Calculated properties

When Ag2ZrTeO6 in #146 is calculated with HSE06, the calculated band gap is 2.60 eV. We ran HSE06 on NiSn(BO3)2 in #148 and found that its calculated band gap is 5.20 eV. When Hf2AlN MAX phase is calculated with HSE06, the calculated band gap is 0.00 eV. We ran r2SCAN+rVV10 on CsGaS2-mC16 in #15 and found that its calculated band gap is 3.75 eV. We ran HSE06 on Ba2SmInSe5 in #36 (remark: 4f levels left out) and found that its calculated band gap is 1.97 eV. We ran r2SCAN on ScTiN2 in #166 and found that its calculated band gap is 0.00 eV. When Sc3Al5O12 in #230 is calculated with HSE06, the calculated band gap is 5.84 eV. We ran r2SCAN on Pd2SnAs in #14 and found that its calculated band gap is 0.00 eV. We ran r2SCAN+rVV10 on NiGaSn in #216 and found that its calculated band gap is 0.00 eV. When La3ZnAlS7 in P63 is calculated with HSE06, the calculated band gap is 3.33 eV. We ran HSE06 on Cs2NaLaH6 in Fm-3m and found that its calculated band gap is 3.23 eV. We ran HSE06 on Sr3Al2O6 in I4/mmm and found that its calculated band gap is 3.65 eV. In the lab, Sr3Al2O6 (Pa-3) shows a band gap of 6.3 eV. When Cu8Ga7OsO16 in P1 is calculated with r2SCANh, the calculated band gap is 0.67 eV. We ran G0W0 with spin-orbit coupling on CuPt-ordered GaAs0.5P0.5 and found that its calculated band gap is 1.95 eV. Experiment gives GaAs0.5P0.5 (alloy, F-43m) a band gap of 2.0 eV (300 K). We ran r2SCAN on Zr7TaN8 in #225 and found that its calculated band gap is 0.00 eV. When Cu2InAlSe4 in I-4 is calculated with HSE06+D3, the calculated band gap is 1.66 eV.